How well do first-principles methods describe Pu2Te4O11Cl2 (P-1)?

Volume
- calculated, r²SCAN+U: 18.68 Å³/atom
- calculated, r2SCAN meta-GGA: 18.65 Å³/atom
- expt.: 18.07 Å³/atom (100 K, diffraction)